Simulation summary

| Formula | Space group | System | experimental value | Theory | Remark | Result |
|---|---|---|---|---|---|---|
| MgPd$_{3}$ | #59 | - | - | DFT-PBEsol | - | volume per atom 15.0 Å3/atom |
| Al$_{5}$Co$_{3}$GeRu$_{3}$ | #65 | 2/2 SL | - | DFT-PBEsol | - | calculated E$_{gap}$ 0.00 eV |
| AgAlBrGaS$_{3}$ | #8 | 1/1 SL | - | PET-OMAD-S (machine-learned potential) | - | formation energy per atom -0.77 eV/atom |
| As$_{2}$Mg | #98 | - | - | DFT-PBEsol | - | effective mass of electrons 0.12 mₑ |
| AsB$_{2}$P | #115 | 1/1 SL | - | DD-PBE0 | - | calculated E$_{gap}$ 1.64 eV |
| Al$_{4}$NiPt | #59 | 2/2 SL | - | DFT (r2SCAN) | - | formation energy per atom -0.71 eV/atom |
| RuSn2 | I4/mcm | - | volume 19.37 Å³/atom (diffraction) | DFT-PBEsol | - | volume per atom 19.3 Å3/atom |
| PdPtV$_{6}$ | #115 | 2/2 SL | - | hybrid DFT (HSE06) | - | volume per atom 13.5 Å3/atom |
| CoFeMn$_{4}$Ni$_{2}$ | #47 | 1/1 SL | - | DFT-PBEsol | doubtful | calculated E$_{gap}$ 0.00 eV |
| CsI$_{6}$KRu | #216 | 1/1 SL | - | WC | - | net spin moment 0.22 μB per atom |
| ordered AlSiSb$_{0.5}$P$_{0.5}$ | #6 | 1/1 SL | - | DFT (r2SCAN) | - | calculated E$_{gap}$ 0.69 eV |
| Ag$_{2}$Cd$_{2}$LaP$_{4}$Sc | #156 | 2/2 SL | - | hybrid DFT (HSE06) | - | effective mass of electrons 0.50 mₑ |
| LaCuAuGe2 | I-4m2 | - | - | MS2 | - | electronic DOS in a window of about ±0.4 eV centered on the Fermi energy 0.263 states/eV per atom |
| Zr4S5Se2Te | P3m1 | - | - | BEEF-vdW | doubtful: it includes the strain energy of another functional's geometry | formation energy per atom -1.44 eV/atom |
| IrPbSn | #123 | 2/2 SL | - | rSCAN | - | formation energy per atom -0.13 eV/atom |
| CNbSe$_{2}$Ta | - | 2D slab, bilayer, 180° twist, Se on top of C | - | rev-vdW-DF2 | - | electronic DOS in a window of about ±0.2 eV centered on the Fermi energy 0.224 states/eV per atom; interlayer binding energy of the bilayer 0.391 J/m^2 |